How well do first-principles methods describe C2H4N12 (P21/c)?

Volume. Calculations give 10.41 Å³/atom with r2SCAN+rVV10. In the lab it is 10.91 Å³/atom (153 K, diffraction).